First-principles data

Formula & Symmetry & System & lab value & Theory & Remark & Heat of formation [eV/atom] \\
\hline
TeSO$_{4}$ & Ima2 & - & - & MS2 & doubtful: it includes the strain energy of another functional's geometry & -1.14 \\
Sn$_{2}$TiO$_{4}$ & P4$_{2}$/mbc & - & - & DFT (LDA) & doubtful: it includes the strain energy of another functional's geometry & -2.38 \\
Ta$_{2}$MnFe & P4/mmm & - & - & DFT (r2SCAN) & - & -0.08 \\
CoPt$_{8}$ & I4/mmm & - & - & DFT (r2SCAN) & doubtful: it includes the strain energy of another functional's geometry & -0.08 \\
In4Ga3Te6Se & P-1 & - & - & hybrid DFT (HSE06) & doubtful: it includes the strain energy of another functional's geometry & -0.31 \\
rock-salt ZnO & - & - & ZnO (wurtzite, P63mc): formation enthalpy -350 kJ/mol (300 K) & MACE-MPA-0 (machine-learned potential) & - & -1.43 \\
NbIr$_{5}$Ga$_{4}$ & P4/mmm & - & - & DFT (r2SCAN) & - & -0.51 \\
ZrTi$_{3}$Pt$_{4}$Pd$_{8}$ & I4/mmm & - & - & hybrid DFT (HSE06) & - & -0.92 \\
LaSc$_{2}$AlO$_{6}$ & R3 & - & - & DFT-PBEsol & - & -3.46 \\
IrAl$_{2}$ & P-62m & - & - & DFT (r2SCAN) & - & -0.83 \\
AgCdInSe3 & Cm & - & - & DFT (r2SCAN) & - & -0.60 \\
Ti$_{3}$TaC$_{2}$N$_{2}$ & R-3m & - & - & rev-vdW-DF2 & doubtful: it includes the strain energy of another functional's geometry & -1.43 \\
IrInO4 & P21/c & - & - & MACE-MPA-0 (machine-learned potential) & - & -1.20 \\
Zr$_{4}$MoGe$_{3}$ & I4/mcm & - & - & hybrid DFT (HSE06) & - & -0.79 \\
alpha-Si$_{3}$N$_{4}$ & P31c & - & formation enthalpy -828.7 kJ/mol (powder, 298.15 K, fluorine combustion calorimetry) & hybrid DFT (HSE06) & doubtful: it includes the strain energy of another functional's geometry & -1.25 \\
TiCo$_{2}$Se$_{3}$ & P2$_{1}$/m & ultrathin sheet, 1 ML & - & rVV10 & - & -0.43 \\
Ga12Te5SeS4 & P2/m & - & - & DFT-PBEsol & - & -0.29 \\
Y$_{2}$GaTe & R-3m & - & - & TM & doubtful: it includes the strain energy of another functional's geometry & -1.02 \\
BaCu$_{4}$P$_{2}$ & R-3m & - & - & SG4 & doubtful: it includes the strain energy of another functional's geometry & -0.43 \\
LuCo$_{2}$Ge$_{2}$ & I4/mmm & - & - & vdW-DF-cx & doubtful: it includes the strain energy of another functional's geometry & -0.56 \\
Be2HgZnTe4 & P3m1 & - & - & hybrid DFT (HSE06) & - & -0.39 \\
Y$_{2}$FeIrGa$_{4}$ & Amm2 & - & - & DFT (r2SCAN) & not the ground state & -0.63 \\
orthorhombic Ba2SiO4 & Pnma & - & formation enthalpy -2297 kJ/mol, or -3.401 eV/atom (298 K, calorimetry) & WC & doubtful: it includes the strain energy of another functional's geometry & -3.02 \\
Nb$_{2}$TaMo$_{3}$W$_{3}$ & Cm & - & - & r2SCAN-L & doubtful: it includes the strain energy of another functional's geometry & -0.08 \\